How well do first-principles methods describe PrMn2Ge2 (I4/mmm)?

Lattice constant c
- measured: 10.902 Å (ThCr2Si2 type, powder, X-ray diffraction)
- calculated, DFT (PBEsol): 10.6 Å

Net moment
- measured: 1.18 μB (saturation moment per atom, single crystal, 0 K, magnetization)
- measured: 0.78 μB (saturation moment per atom, ThCr2Si2 type, powder, 4.2 K, at 20 kOe, Faraday method)
- calculated, BLYP+U: 1.209 μB/atom
- calculated, HSE06 hybrid DFT: 1.944 μB/atom
- calculated, r2SCAN meta-GGA: 2.059 μB/atom
- calculated, mBEEF: 1.752 μB/atom
- calculated, PBEsol+U: 1.188 μB/atom
- calculated, MS-PBEl: 1.252 μB/atom
- calculated, MS1: 1.318 μB/atom

Lattice constant a
- measured: 4.117 Å (ThCr2Si2 type, powder, X-ray diffraction)
- measured: 4.123 Å
- calculated, DFT (PBEsol): 3.946 Å

Debye temperature
- measured: 306 K (polycrystal, calorimetric, heat capacity)
- calculated, r2SCAN meta-GGA: 351 K